Simulation summary

Nb4CN3 (Pmn21) / PBE / cell volume per atom 10.8 Å³ per atom
hexagonal MoZrS4 (P-6m2), (0001) plane strained biaxially by -2.4% / r²SCAN+rVV10 / calculated band-gap energy 0.00 eV
zinc blende ZnS (F-43m) / PBE / Hill shear modulus 32.92 GPa / VRH Young's modulus 85.09 GPa / c11 95.22 GPa / c12 54.87 GPa / c44 45.70 GPa [expt.: shear modulus 31.5 GPa (cubic), Young's modulus 87.6 GPa, C11 104.62 GPa (cubic, single crystal, 298 K, constant E), C12 67 GPa (cubic), C44 44.6 GPa (sphalerite, single crystal, 298 K)]
hexagonal ZnCdSe2 (P63mc) / Stillinger-Weber (force field) / cell volume per atom 25.1 Å³ per atom